Computed values

## orthorhombic B1 In3 N3 P1 (Amm2)
DFT (PBEsol) results
formation enthalpy: -0.04 eV atom⁻¹

## BaInGe (C2/m)
DFT (r2SCAN) results
mean bond length between the Ba site and its 12 nearest neighbours: 3.643 Å

## monoclinic Cl1 I2 In2 Na1 (C2/c)
PET-OMat-S (machine-learned potential) results
formation enthalpy: -0.99 eV atom⁻¹

## orthorhombic Hf1 In2 Ti5 (Cmmm)
DFT (PBEsol) results
calculated band-gap energy: 0.00 eV

## monoclinic Cu4 Ge1 Se6 Si1 (Cm)
DFT (r2SCAN) results
formation enthalpy: -0.32 eV atom⁻¹

## hexagonal C2 In1 Nb4 Te1 (P-6m2)
DFT-LDA results
remark: doubtful: it includes the strain energy of another functional's geometry
formation enthalpy: -0.48 eV atom⁻¹

## tetragonal Ni1 Si1 Ti1 (P4/nmm), using the ZrNiSi cell parameters
DFT (PBEsol) results
ρλ along the c-axis: 33.57 10⁻¹⁶ Ω m²

## rhombohedral B2 Ba1 Hf1 O6 (R-3), uniaxially strained by +2% along [11-20]
hybrid DFT (HSE06) results
mean atomic volume: 13.2 Å³/atom
experiment: unstrained B2 Ba1 Hf1 O6 (R3c): volume 13.00 Å³/atom (295 K, diffraction)

## Cu3SbS4 (P-43m)
DFT-LDA results
DOS within ~0.2 eV of E_F: 0.271 states/eV per atom

## monoclinic Ga3 In1 P4 (Pm)
revPBE0 results
calculated E_g (direct): 2.580 eV

## rhombohedral Sb3 Se2 (R-3m)
RPA@r2SCAN results
formation enthalpy: -0.09 eV atom⁻¹

## tetragonal Ge1 Si6 Sn1 (P-42m), +2.4% (001) biaxial strain, out-of-plane dimension fixed
DFT (r2SCAN) results
calculated E_g (direct): 0.440 eV

## orthorhombic C4 Nb1 V3 (Pmmm)
DFT (r2SCAN) results
calculated density: 6.375 g/cm³
average nearest-neighbor distance ⟨d_NN⟩: 2.085 Å
lattice constant a: 3.005 Å
lattice constant b: 4.244 Å
c-axis lattice parameter: 6.001 Å
mean bond length between the V site and its 6 nearest neighbours: 2.111 Å

## beta-Ge3N4 (P63/m), -1% biaxial strain in the (10-10) plane
DFT (r2SCAN) results
c-axis lattice parameter: 3.049 Å
calculated density: 5.334 g/cm³
average nearest-neighbor distance ⟨d_NN⟩: 1.826 Å
minimum distance from N to its nearest neighbors: 1.825 Å
maximum first-shell bond length around nitrogen: 1.844 Å
out-of-plane strain normal to (10-10): 0.819 %
experiment: unstrained Ge3N4 (hexagonal): density 5.25 g/cm³ (powder, 298 K); unstrained Ge3N4 (β, P63/m): a = 8.038, c = 3.074 Å

## orthorhombic In1 Nb3 (Cmmm)
LAK results
remark: doubtful
⟨v_F⟩: 4.305 10⁵ m/s

## tetragonal Hg1 Pb2 S4 Zn1 (P-42m), using the ZnCd₂HgS₄ cell parameters
rSCAN results
calculated E_g (direct): 1.203 eV